{"formula": "Ba2OFCl", "sg": "Cmme", "xc": "HSE06@PBE", "calculated Eg [eV]": 4.56}
{"formula": "EuGa4", "sg": "I4/mmm", "case": "+4.5% equibiaxial strain in (001)", "observed": "unstrained EuGa4 (I4/mmm): volume 20.94 Å³/atom (diffraction)", "xc": "PBE", "V/N [A^3/atom]": 21.9}